crystal, space group, system, theory, remark, result, measured
TaAlF5, "Immm, #71", -, r2SCAN, "doubtful: a missing or small moment may come from starting with too little spin, or none", crystal density 5.667 g/cm3; mean nearest-neighbour distance 1.852 Å; unit-cell parameter a 3.646 Å; length of lattice vector b 6.318 Å; unit-cell parameter c 7.707 Å; mean Ta-site bond distance (CN = 6) 2.181 Å, -
UGeO4, "I41/amd, #141", -, SevenNet-l3i5 (machine-learned potential), -, softest optical mode frequency at q = 0 (negative if unstable) 83.53 cm⁻¹, -
In2Al4AsPSb4, "Cm, #8", shear strain of +1.12% between the [001] and [010] directions, r2SCAN, -, mean nearest-neighbour distance 2.606 Å; minimum distance from Al to its nearest neighbors 2.515 Å; longest center-to-vertex distance in the Al coordination polyhedron 2.679 Å, -
C18H10Cl2O2S2, "P-1, #2", under uniaxial strain of -1.2% in the [100] direction, HSE06+D3(BJ), -, calculated direct band gap 2.025 eV, "unstrained C18H10Cl2O2S2 (P-1): optical gap 2.08 eV (295 K, optical spectroscopy)"
PdSe6Br2, "P-1, #2", -, B3LYP, -, calculated direct band gap 1.855 eV, -
MoMn3Se4, "P-43m, #215", -, PBEsol, doubtful, magnetic moment 1.13 Bohr magnetons per atom, -
CH4N2S, "P-421m, #113", -, r²SCAN+D3(BJ), -, calculated Eg 4.01 eV, -
ZnIn4As4S, "R3m, #160", -, PET-OMAD-S (machine-learned potential), -, stiffness matrix element C44 20.94 GPa; polycrystalline Poisson's ratio ν (Hill average) 0.308; vL (polycrystal) 4.030 km s⁻¹; isotropic aggregate VS 2.124 km s⁻¹; Debye temperature (elastic) 236.7 K, -